{"formula": "SnGe2SeTe2", "sg": "P3m1", "xc": "PBE", "isotropic shear modulus μ (Hill approximation) [GPa]": 22.24, "Hill Young's modulus EH [GPa]": 54.45, "C11 [GPa]": 82.28, "C12 [GPa]": 19.29, "C13 [GPa]": 19.71}
{"formula": "CdI2-type hafnium disulphide", "case": "2D form, 1 layer", "xc": "PBE+D3(BJ)", "energy of cleavage [J m-2]": 0.4}
{"formula": "cuprite dicopper oxide", "case": "(111) surface, 7.3 Å film", "experiment": "bulk Cu2O (cuprite, Pn-3m): band gap 2.17 eV", "xc": "PBEsol", "calculated minimum direct band gap [eV]": 0.595}
{"formula": "SnPbTe2", "sg": "P4/mmm, tetragonal", "case": "(110) surface, 6.4 Å film", "xc": "LDA", "remark": "doubtful: it includes the strain energy of another functional's geometry", "surface energy per unit area [J m-2]": 0.2}
{"formula": "face-centered cubic elemental silver", "case": "(111) surface, 21.1 Å film", "experiment": "Ag (Fm-3m): mean surface energy 1.14 J/m²", "xc": "PET-OMAD-S (machine-learned potential)", "surface energy per unit area [J m-2]": 1.0}
{"formula": "BiLaO2I2", "sg": "P4mm, tetragonal", "xc": "PBE+D3(BJ)", "lowest ω_opt(Γ) (< 0 if imaginary) [cm^-1]": 37.73}
{"formula": "MgSnN2", "sg": "P3m1", "case": "(11-20) surface, 6.8 Å film", "xc": "PBEsol", "electron affinity χ [eV]": 4.7}
{"formula": "ordered Hf0.5Zr0.5O2", "sg": "P21, monoclinic", "case": "(001) surface, 10.5 Å film", "xc": "HSE06", "calculated minimum direct band gap [eV]": 3.315}
{"formula": "ordered Cd0.5Zn0.5O", "sg": "P3m1, trigonal", "case": "(11-20) surface, 8.4 Å film", "xc": "PBEsol", "average nearest-neighbor distance ⟨dNN⟩ [Å]": 1.983, "extent of the slab's atomic coordinates along the surface normal [Å]": 7.170, "shortest interatomic distance [Å]": 1.866}
{"formula": "C11b Cr2Al", "sg": "I4/mmm", "experiment": "a = 3.004, c = 8.637 Å (tetragonal), density 5.633 g/cm³ (X-ray)", "xc": "r²SCAN", "lattice parameter a [Å]": 2.920, "unit-cell parameter c [Å]": 8.642, "theoretical density [g/cm^3]": 5.903, "average nearest-neighbor distance ⟨dNN⟩ [Å]": 2.436, "shortest interatomic distance [Å]": 2.347}
{"formula": "ordered Sn0.6Si0.2Ge0.2", "sg": "Pm, monoclinic", "xc": "PET-OMat-S (machine-learned potential)", "isotropic shear modulus μ (Hill approximation) [GPa]": 27.02, "Hill Young's modulus EH [GPa]": 67.22, "ω_max(Γ) of the simulation cell [cm^-1]": 347.4, "energy relative to the composition-weighted average of Sn3Ge2 and Sn3Si2 in their Cm forms [meV atom⁻¹]": 2.685, "ν (Hill average)": 0.244, "empirically estimated Vickers hardness [GPa]": 4.081}
{"formula": "BiSc2O4Br", "sg": "P4/mmm, tetragonal", "case": "(101) surface, 7.2 Å film", "xc": "PBEsol", "ionization potential [eV]": 5.5}
{"formula": "CuAu-ordered GaSb0.5As0.5", "xc": "PBE", "isotropic shear modulus μ (Hill approximation) [GPa]": 33.14, "Hill Young's modulus EH [GPa]": 81.81, "energy relative to the composition-weighted average of GaSb and GaAs in their F-43m forms [meV atom⁻¹]": 30.56}
{"formula": "SnTiSe4", "sg": "P-3m1, trigonal", "xc": "r²SCAN+rVV10", "density of states within about 0.4 eV of the Fermi energy [states/eV per atom]": 0.163}
{"formula": "CuPt-ordered In0.5Al0.5P", "case": "(11-20) surface, 6.1 Å film", "experiment": "In0.5Al0.5P (zincblende random alloy, F-43m): smallest direct gap 2.6 eV (film, low-temperature optical absorption)", "xc": "PBEsol", "calculated Eg [eV]": 0.6}
{"formula": "NiCuAl", "sg": "Imm2", "case": "neutral Al-on-Cu antisite, 27-atom cell, from the pure elements", "xc": "PBE", "remark": "doubtful", "defect formation energy [eV]": -0.4}